{"compound": "LaSF (lanthanum fluoride sulfide)", "space_group": "Pnma, orthorhombic", "system": "Se_S defect, 12.5% Se-doped", "method": "DD-r2SCANH", "computed widest gap near the Fermi level [eV]": 4.662, "computed gap between filled and empty levels [eV]": 4.662, "experiment": "undoped LaSF (P4/nmm): band gap 2.71 eV (powder, diffuse reflectance)"}
{"compound": "cubic calcium metasilicate perovskite", "space_group": "Pm-3m, cubic", "system": "Sr_Ca defect, 7.14% Sr-doped", "method": "HLE17", "computed widest gap near the Fermi level [eV]": 4.250, "computed gap between filled and empty levels [eV]": 4.250}